First-principles data

compound & symmetry & system & functional & volume [Å³/atom] & experimental value \\
\hline
Ta3VS10 & Amm2 & - & WC & 27 & - \\
cubic BaTiO3 & Pm-3m & under biaxial strain of -2% in the (001) plane & WC & 12 & unstrained BaTiO3 (Pm-3m): volume = 13.61 Å³/atom (diffraction) \\
CrB-type YSi & Cmcm & - & GGA-PBEsol & 21 & - \\
Ba2ZrNbO6 & P4/mmm & -1% [100] uniaxial strain & MACE-MPA-0 (machine-learned potential) & 15 & - \\
HfSi & Pm-3m & - & MACE-MPA-0 (machine-learned potential) & 18 & HfSi (Pnma): volume = 16.97 Å³/atom (diffraction) \\
Sr3Hf2ZrO9 & P4/mmm & +3% biaxial strain in the (001) plane & r²SCAN & 15 & - \\
Zr & Fm-3m & - & MEAM (force field) & 23 & Zr (Im-3m): volume = 23.72 Å³/atom (diffraction) \\
In2GaPAs2 & Immm & P = 2 GPa & GGA-PBEsol & 20 & - \\